First-principles data

Crystal & Space group & Case & Theory & Volume per atom [Å3/atom] & measured \\
\hline
BaCaH4 & P21/m & - & PBE0 & 15.1 & - \\
CuHg$_{2}$Cd$_{8}$MoTe$_{8}$Se$_{4}$ & Cm, no. 8 & - & r2SCAN+rVV10 & 31.2 & - \\
CsHf$_{20}$HTe$_{8}$ & Pm, no. 6 & spin-unpolarized & r2SCAN+rVV10 & 27.6 & - \\
RaAg2GeS4 & Ama2 & - & r2SCAN+rVV10 & 24.9 & - \\
Zr4O3 & R-3m & - & PBEsol & 15.3 & - \\
Sc$_{5}$O$_{2}$ & C2/c, no. 15 & - & r2SCAN & 16.7 & - \\
Ca$_{2}$La$_{2}$NiO$_{6}$(O$_{2}$) & P2$_{1}$/c, no. 14 & - & HSEsol & 12.4 & - \\
Ca2Bi2O7 & C2/c & - & r2SCAN & 14.1 & - \\
orthorhombic Mo2TaAgS6 & #63 & - & r2SCAN+rVV10 & 19.0 & - \\
PtGeSe$_{4}$ & P2/m, no. 10 & - & r2SCAN+D4 & 22.4 & - \\
Zr16TlPbC8Te6 & Amm2 & - & PBEsol & 17.7 & - \\
NaPa$_{3}$O$_{8}$ & R$\bar{3}$m, no. 166 & - & r2SCAN+rVV10 & 13.5 & - \\
AgAlSeS & I212121 & - & r2SCAN+rVV10 & 22.5 & - \\
AgGa$_{5}$Se$_{8}$ & P1, no. 1 & - & r2SCAN+rVV10 & 24.4 & - \\
sodium triniobate (NaNb$_{3}$O$_{8}$) & Pmmn, no. 59 & - & HSE06 & 14.3 & volume 14.05 Å³/atom (diffraction) \\
Pd8B & Fm-3m & - & r2SCAN & 14.3 & - \\
CuMg$_{2}$P$_{2}$N$_{5}$ & Cmc2$_{1}$, no. 36 & - & r2SCAN & 10.8 & - \\
Bi3Rh3O11 & Pn-3 & - & r2SCAN & 11.9 & - \\
Zn$_{6}$Ga$_{11}$Al$_{3}$Ge$_{6}$N$_{26}$ & P3, no. 143 & - & r2SCAN & 11.3 & - \\
Nb$_{4}$MoTe$_{4}$ & I4/m, no. 87 & - & r2SCAN & 23.9 & - \\
3C-silicon carbide & - & - & r2SCAN & 10.3 & volume 10.35 Å³/atom (diffraction) \\
Ag$_{6}$Al$_{10}$B & R3m, no. 160 & - & r2SCAN & 15.8 & - \\
Dy$_{2}$Ru$_{2}$GaSi$_{3}$ & Pm, no. 6 & - & r2SCAN & 18.0 & - \\
Cu$_{3}$Ag & P4/nmm, no. 129 & - & r2SCAN & 12.9 & - \\
La$_{4}$Zn$_{2}$O & I4/mmm, no. 139 & - & r2SCAN+rVV10 & 26.6 & - \\
titanium disilicide (TiSi$_{2}$) & Cmmm, no. 65 & - & r2SCAN & 14.6 & TiSi2 (Fddd): volume 14.14 Å³/atom (diffraction) \\
ReAsS & Pmn2$_{1}$, no. 31 & - & r2SCAN & 16.4 & - \\
Nb$_{4}$MoO$_{13}$ & P1, no. 1 & - & r2SCAN & 12.1 & - \\
Zr$_{2}$Se$_{3}$S$_{3}$ & Pm, no. 6 & - & r2SCAN & 23.1 & - \\
trigonal V14SiCH3Se28 & P3, No. 143 & - & r2SCAN+rVV10 & 22.5 & - \\
Ta$_{2}$WS$_{6}$ & P6$_{3}$/mcm, no. 193 & - & PBEsol & 18.5 & - \\
K$_{2}$CoSi$_{3}$O$_{9}$ & P6$_{3}$/m, no. 176 & - & r2SCAN+U & 12.4 & - \\